Formula	Symmetry	System	Theory	Remark	Result	measured
hexagonal cadmium sulfide CdS	P6₃/mmc	-1% uniaxial strain parallel to [112̄0]	DFT-PBEsol	without LO-TO splitting	highest-frequency Γ mode without LO–TO splitting 265 cm⁻¹	CdS (F-43m): highest zone-centre phonon 246 cm⁻¹ (film, 4.1 nm, 100 K, in situ resonant Raman)
hexagonal manganese boride MnB₂	P6/mmm	(0001) plane strained biaxially by -1.5%	AM05	-	mean density of states in a window of roughly ±0.4 eV centred on EF 0.289 states/eV per atom; largest on-site spin moment 2.082 μ_B; strain-induced change in total energy 6.696 meV atom⁻¹; direction-averaged in-plane stress σip (positive for tension) -9.365 GPa	unstrained MnB2 (P6/mmm): ordered moment 2.6 μB (for Mn, 77 K)
trigonal magnesium tin oxide MgSnO₂	P3m1	-	PET-OMat-S (machine-learned potential)	-	lowest ω_opt(Γ) (< 0 if imaginary) 90.19 cm⁻¹	-
rhombohedral tin germanide SnGe	R3̄m	(0001) plane strained biaxially by +3%	GFN1-xTB (tight binding)	-	strain-induced change in total energy 12.14 meV atom⁻¹; direction-averaged in-plane stress σip (positive for tension) 2.102 GPa	-
cubic Ca₂SbPS₆	Fm3̄m	-	DFT-PBE	-	formation enthalpy -0.56 eV atom⁻¹	-
rhombohedral vanadium bismuth antimonide V₃BiSb	R3̄m	biaxially strained by +1% in the (0001) plane, cell otherwise fixed	DFT-PBEsol	-	calculated VBM–CBM gap 0.00 eV	-
rhombohedral nickel tin antimonide NiSnSb₂	R3m	-	DFT-PBEsol	-	formation enthalpy 0.27 eV atom⁻¹	-
monoclinic PdNiGeSi	Pm	-3% uniaxial strain parallel to [100]	DFT-PBEsol	-	cell volume per atom 13.8 Å^3/atom	-
hexagonal GeS	P6₃mc	-	rev-vdW-DF2	-	lowest ω_opt(Γ) (< 0 if imaginary) 46.02 cm⁻¹	-
orthorhombic barium lead titanium oxide BaPbTi₂O₆	Pmm2	-2% uniaxial strain parallel to [001]	DFT-r2SCAN	doubtful	me* 0.72 mₑ	-
monoclinic Sn₂SiGe₇C₁₀	C2	-	DFT-PBE	-	me* 0.35 mₑ	-
monoclinic gallium aluminum arsenide GaAl₃As₄	Cm	[001], [010] shear strain component = +3%	DFT-r2SCAN	-	average nearest-neighbour interatomic distance 2.446 Å; distance from arsenic to the closest atom in its first coordination shell 2.444 Å; distance from As to its farthest first-shell neighbor 2.471 Å	-
orthorhombic lead tin fluoride PbSnF₄	C222₁	C2221 polymorph 1 as the starting model	rev-vdW-DF2	-	formation enthalpy -2.40 eV atom⁻¹	-
orthorhombic intermetallic Mo₂Pt₃Pd	Pmm2	(001) plane strained biaxially by +2%	DFT-PBEsol	-	cell volume per atom 15.2 Å^3/atom	-
orthorhombic strontium titanium ruthenium oxide Sr₃TiRu₂O₉	Cmmm	-	DFT-PBE	-	mean density of states in a window of roughly ±0.4 eV centred on EF 0.342 states/eV per atom; spin polarisation near the Fermi level -21.69 %; largest on-site spin moment 1.263 μ_B	-
WMoS₂Te₂	-	ultrathin sheet, isotropic in-plane strain of +1%	HSE06@PBE	-	valence band maximum below the vacuum level 5.19 eV	-
tetragonal Y₂O₂Te	I4/mmm	-	SevenNet-l3i5+D3(BJ) (machine-learned potential)	-	cell volume per atom 18.9 Å^3/atom	-
Ga8TeSe7	P3m1	-	PBE+D3(BJ)	-	me* 0.10 mₑ	-
LiBGeO4	I-4	-	r²SCAN+D3(BJ)	doubtful	hole effective mass mh* harmonically averaged over directions 3.862 mₑ	-
orthorhombic MgInP₂C₂	Pmm2	-	PET-OMAD-S (machine-learned potential)	-	formation enthalpy 0.36 eV atom⁻¹	-
monoclinic Al₅InGa₂Sb₂As₆	Pm	+2% uniaxial strain parallel to [010]	MACE-MPA-0 (machine-learned potential)	-	strain-induced change in total energy 2.284 meV atom⁻¹; uniaxial stress σ (positive in tension) 1.415 GPa	-
orthorhombic potassium yttrium tin oxide KYSn₂O₆	Amm2	-	DFT (LDA)	-	hole effective mass mh* harmonically averaged over directions 1.553 mₑ	-
rhombohedral intermetallic TaW₆Mo	R3̄m	-	optB88-vdW	-	mean density of states in a window of roughly ±0.2 eV centred on EF 0.407 states/eV per atom	-
rock-salt PbTe	Fm-3m	+1% biaxial strain in the (001) plane	DFT-PBEsol	without LO-TO splitting	highest-frequency Γ mode without LO–TO splitting 46 cm⁻¹	unstrained PbTe (rock salt, Fm-3m): highest zone-centre phonon 18 cm⁻¹ (5 K, optical spectroscopy)